Formula & Space group & System & Method & Remark & Result & observed \\
\hline
NiBr$_{2}$ & R$\bar{3}$m & freestanding sheet, thickness of 3 layers & r2SCAN+rVV10 & - & mean distance to the nearest neighbour 2.536 Å; height between the outermost atoms 15.09 Å; mean spacing of the layers 6.125 Å & - \\
ZnTe & F-43m & - & PBE & - & highest zone-centre vibration of the computed cell 144.8 cm⁻¹ & - \\
ThGeSe & I4/mmm & - & PBEsol & doubtful & density of states within about 0.4 eV of the Fermi level 0.224 states/eV per atom & - \\
GaAl2N3 & Cm & Zn substituting for Ga (site 2 of 2), 1 in 6 & HSEsol & - & calculated widest gap near the Fermi level 3.762 eV; calculated gap between filled and empty levels 0.000 eV & GaAl2N3 (alloy, P63mc): band gap = 4.87 eV (film, optical transmittance and reflectance) \\
TlSe-type TlInS$_{2}$(100) surface & - & film thickness 11.6 Å & r²SCAN & - & ionization energy 6.1 eV & - \\
alpha-PbO & - & freestanding sheet, layer number N = 1 & r2SCAN+rVV10 & - & electron affinity 1.8 eV & - \\
Si2GeC & P-4m2 & - & SevenNet-l3i5 (machine-learned potential) & - & bulk modulus 108 GPa & - \\
ordered GaSe$_{0.5}$S$_{0.5}$(100) surface & Pmn2$_{1}$ & film thickness 9.3 Å & r²SCAN & - & ionization energy 5.4 eV & - \\
ordered TaWGe$_{1.5}$Si$_{2.5}$ & Pm & neutral germanium vacancy (next to 2 Ge, 3 Si, 2 Ta and 3 W), 24-atom supercell & r²SCAN & - & mean outward shift of the defect site's first shell of neighbours -0.033 Å; largest shift of a host atom 0.132 Å & - \\
TiPtSi$_{2}$(010) surface & Pmn2$_{1}$ & film thickness 11.2 Å & PBEsol & - & surface energy 1.8 J/m2 & - \\
ordered Ge$_{0.75}$Si$_{0.25}$ & Cm & neutral germanium vacancy (site 1 of 9), silicon-rich, 36 atoms/cell & PBE & - & defect formation energy 2.4 eV & - \\
In$_{2}$GaP$_{2}$As & P3m1 & selenium-for-arsenic substitution, on 1 of 4 sublattice sites & MACE-MPA-0 (machine-learned potential) & - & substitution energy -0.1 eV & - \\
TaNbSe$_{3}$ & P2$_{1}$/m & - & PBE & - & volume 21 Å³/atom & - \\
CaRh$_{2}$O$_{4}$ & Fd$\bar{3}$m & - & PBE & - & mean electron mass 1.02 m_e & - \\
TiSnSe$_{4}$ & P3m1 & chromium-for-tin substitution, on 1 of 4 sublattice sites & vdW-DF-cx & doubtful: it includes the strain energy of another functional's geometry & substitution energy -0.1 eV & - \\
ordered ScGa$_{0.5}$Al$_{0.5}$S$_{3}$ & R3 & neutral scandium vacancy (site 2 of 2), 30-atom supercell & BLYP & doubtful: the moment doesn't fit the electron count, so bands are partly filled on this k-mesh & calculated widest gap near the Fermi level 1.051 eV; calculated gap between filled and empty levels 0.000 eV & - \\
K$_{2}$PbP$_{3}$ & R$\bar{3}$m & - & PET-OMat-S (machine-learned potential) & doubtful: the cell and its end members may not have kept one structure & energy of mixing from KPb2 and KP2 in the Fd-3m structure 36.50 meV/atom & - \\
ScInN2 & C2/m & - & PBE & - & calculated band gap 1.4 eV & - \\
ZnSnBi$_{2}$(11$\bar{2}$0) surface & R3m & film thickness 7.0 Å & PBE & - & surface energy 0.3 J/m2 & - \\
TiNbGe2 & Cmmm & (010) surface, 4.7 Å film & PBE & - & work function 3.5 eV & - \\
MoTe$_{2}$ & - & freestanding sheet & PBEsol & - & electron affinity 3.7 eV & - \\
Ir$_{2}$P & Fm$\bar{3}$m & - & PBE & - & density of states within about 0.2 eV of the Fermi level 0.306 states/eV per atom; mean Fermi velocity 9.747 10⁵ m/s & - \\
ZrTa2C3 & P-3m1 & neutral Ta vacancy, 24-atom cell & r2SCAN+SOC & - & density of states within about 0.4 eV of the Fermi level 0.230 states/eV per atom & - \\
soda niter (NaNO$_{3}$) & - & mercury-for-sodium substitution, on 1 of 8 sublattice sites & PBE & - & lattice constant a 5.208 Å; lattice constant c 17.38 Å; mean distance from the doped site to its 6 nearest neighbours 2.661 Å; change in volume per atom 3.889 % & - \\
Sb4SeS5 & Cm & sheet, 1 layer & PBE+D3 & - & cleavage energy 0.3 J/m2 & - \\
monoclinic InSe & C2/m & sheet, 1 layer & PBE0@PBE & - & ionization energy 6.1 eV & - \\
Cr$_{3}$Ga & Pm$\bar{3}$n & manganese-for-chromium substitution, on 1 of 24 sublattice sites & PBEsol & doubtful & density of states within about 0.4 eV of the Fermi level 0.675 states/eV per atom & - \\
In$_{3}$Ga$_{3}$AlBN$_{8}$ & Cm & - & LDA & - & mean electron mass 0.12 m_e & - \\
In$_{3}$Ga$_{2}$AlP$_{6}$ & P3m1 & lead-for-gallium substitution (site 1 of 2), on 1 of 6 sublattice sites & r²SCAN & doubtful & net spin moment of the cell 0.250 μB; largest spin moment on one atom 0.031 μB & - \\
ordered In$_{0.5}$Ga$_{0.5}$S & - & freestanding sheet & HSE06 & - & calculated widest gap near the Fermi level 2.724 eV; calculated gap between filled and empty levels 2.724 eV & - \\
rutile-type ZrO2 & P42/mnm & La substituting for Zr, 1 in 8 & r2SCAN+D3(BJ)-ATM & - & substitution energy 3.7 eV & - \\
LiMgN(001) surface & Pnma & film thickness 12.5 Å & PBEsol & - & calculated band gap 0.5 eV & bulk LiMgN (alloy, Fm-3m): band gap = 3.3 eV \\